Computed values

ZnMg2N2 (P-3m1); PBEsol; volume: 11.2 Å³ per atom
Zn2SeS (P-4m2, #115); PBEsol; volume: 20.8 Å³ per atom
AgAl (P3m1, #156); PET-OMAD-S (machine-learned potential); volume: 16.3 Å³ per atom [lab value: AgAl (R-3m): volume = 17.18 Å³/atom (diffraction)]
Li2CN2 (I4/mmm), -1% uniaxial strain along [001]; PBEsol; volume: 11.6 Å³ per atom [lab value: unstrained Li2CN2 (I4/mmm): volume = 11.78 Å³/atom (diffraction)]
rock-salt lead(II) selenide; PET-MAD-S 1.6 (machine-learned potential); volume: 29.6 Å³ per atom [lab value: volume = 28.45 Å³/atom (120 K, diffraction)]
GaAlAs2 (P3m1, #156), at 2 GPa; PET-OMat-S+D3(BJ) (machine-learned potential); volume: 22.2 Å³ per atom
Y2C (R-3m); PBE; volume: 23.0 Å³ per atom [lab value: volume = 22.71 Å³/atom (diffraction)]
fcc calcium (Fm-3m, #225); r²SCAN; volume: 43.1 Å³ per atom [lab value: volume = 43.93 Å³/atom (298 K, diffraction)]
cadmoselite (cadmium selenide), at 2 GPa; LDA; volume: 26.2 Å³ per atom [lab value: CdSe (P63mc) at ambient pressure: volume = 28.05 Å³/atom (diffraction)]
4H-elemental silver (P63/mmc, #194), started as P63/mmc; PBEsol; volume: 16.7 Å³ per atom [lab value: volume = 18.04 Å³/atom (diffraction)]
BaAl2Si2 (I4/mmm, #139); PET-OMAD-S (machine-learned potential); volume: 21.3 Å³ per atom [lab value: BaAl2Si2 (Pnma): volume = 23.12 Å³/atom (10 K, diffraction)]
2H-tin(IV) sulfide, +1% biaxial strain in the (0001) plane; r2SCAN+D3(BJ); volume: 23.2 Å³ per atom
silver subfluoride (Ag2F), +1% uniaxial strain along [1-100]; PBEsol; volume: 14.4 Å³ per atom [lab value: unstrained Ag2F (P-3m1): volume = 14.56 Å³/atom (diffraction)]
Ti3NbN4 (P4/mmm, #123); PBEsol; volume: 9.6 Å³ per atom
CsKI2 (P4/mmm); PET-OMAD-S (machine-learned potential); volume: 50.3 Å³ per atom
HfSiC2 (P3m1, #156), at 2 GPa; AM05; volume: 12.8 Å³ per atom